First-principles data

According to optB88-vdW, the tantalum niobium carbide TaNbC2 (P3m1) (constrained to the TaNbN2 lattice) has an electronic DOS in a window of about ±0.2 eV centered on the Fermi energy of 0.640 states/eV per atom and a Fermi-surface average of v_F of 4.013 10⁵ m/s.
According to DFT-PBE, As2 Ga3 In1 Sb2 (Pm) ((001)-plane biaxial strain: -3%, cell clamped out of plane) has an electronic DOS in a window of about ±0.2 eV centered on the Fermi energy of 0.073 states/eV per atom, a total energy per atom referenced to zero strain of 20.14 meV atom⁻¹ and a ⟨σ_∥⟩ (tension positive) of -3.930 GPa.
According to r2SCAN+rVV10, Mo3ReS4Se4 (P3m1) has an electronic DOS in a window of about ±0.4 eV centered on the Fermi energy of 0.260 states/eV per atom.
At the HSE06@PBE level, the mercury zinc sulfide HgZnS2 (Cm) ([010] axis strained uniaxially by +1.5%) shows a calculated E_gap of 1.49 eV.
At the DFT (LDA) level, a sheet of IrAsI (+1.5% biaxial strain in its plane) (remark: doubtful) shows a work function φ of 4.46 eV.
According to PET-MAD-S 1.6 (machine-learned potential), ZrCd3 intermetallic (Pm-3m) has a cell volume per atom of 21.1 Å³ per atom. Experimentally, ZrCd3 (P4/mmm) has a volume of 20.99 Å³/atom (diffraction).
According to DFT (LDA), HfGeW2O10 (Pmm2) (remark: doubtful: it includes the strain energy of another functional's geometry) has an enthalpy of formation of -2.50 eV/atom.
According to DFT-PBE, ferroelectric LiNbO3 (R3c) (at 6 GPa) (remark: without LO-TO splitting) has a top zone-centre optical mode of 875 cm⁻¹. As measured, LiNbO3 (R-3) at ambient pressure has a highest zone-centre phonon of 738 cm⁻¹ (powder, Raman scattering).
At the DFT (r2SCAN) level, a sheet of Hf3S4Se2 (-1.5% biaxial strain in its plane) shows a mean NN distance of 2.553 Å, a thickness between the outermost atoms of 3.075 Å, a smallest first-neighbour distance of sulfur of 2.522 Å and a maximum distance from S to its first-shell neighbors of 2.540 Å.
At the DFT (r2SCAN) level, the cesium rubidium manganese fluoride CsRb2MnF7 (P4/mbm) shows a highest spin magnetic moment among all atomic sites of 2.820 μB.
At the MACE-MPA-0 (machine-learned potential) level, T-phase AgNbO3 shows an enthalpy of formation of -1.91 eV/atom.
According to DFT-PBEsol, NbVC (P3m1) (+1.5% biaxial strain in the (11-20) plane) has a calculated E_gap of 0.00 eV.
According to TPSS, the titanium molybdenum carbide TiMoC (P3m1) ([0001] axis strained uniaxially by -0.5%) has an electronic DOS in a window of about ±0.2 eV centered on the Fermi energy of 0.580 states/eV per atom and a Fermi-surface average of v_F of 2.108 10⁵ m/s.
At the rVV10 level, InScSeTe2 (R3m) shows an enthalpy of formation of -0.76 eV/atom.
At the RPBE level, SiHfCN (P4/mmm) shows a cell volume per atom of 11.6 Å³ per atom.
According to hybrid DFT (HSE06), the indium scandium nitride In5ScN6 (P31m) (constrained to the In5AlN6 lattice) has a calculated E_gap of 1.83 eV.
According to DFT-PBE, the tungsten molybdenum oxide W2MoO9 (Cmmm) ((001) plane strained biaxially by +1.2%) (remark: doubtful: the gap is so narrow that the bands may be inverted) has a hole effective mass m_h* harmonically averaged over directions of 1.937 m₀.
According to DFT-PBEsol, the indium aluminum phosphide InAlP2 (P3m1) has a Debye temperature (elastic) of 369.7 K.
At the MACE-MPA-0 (machine-learned potential) level, Mg2CdZnO4 (P4/mmm) (+2% biaxial strain in the (110) plane, other dimensions held) (remark: without LO-TO splitting) shows a top zone-centre optical mode of 501 cm⁻¹.
According to DFT-PBEsol, Ge1 Mg2 O6 Sn1 (R3) ([1-100] axis strained uniaxially by +0.8%) has a ⟨ε_⊥⟩ of -0.226 %.
According to DFT-PBEsol, D03 Fe3Ge has a calculated E_gap of 0.00 eV.
At the PET-OMAD-S (machine-learned potential) level, a free-standing 2D crystal of Mo1 S2 Se2 W1 (+3.2% in-plane biaxial strain) shows a total energy per atom referenced to zero strain of 29.01 meV atom⁻¹ and an average in-plane stress (tensile positive) of 4.561 N/m.
At the DFT (LDA) level, the tungsten molybdenum nitride WMo3N4 (P3m1) ((0001) plane strained biaxially by +0.8%) shows a calculated E_gap of 0.00 eV.
According to rSCAN, CdMgSSe (P3m1) has a hole effective mass m_h* harmonically averaged over directions of 0.483 m₀.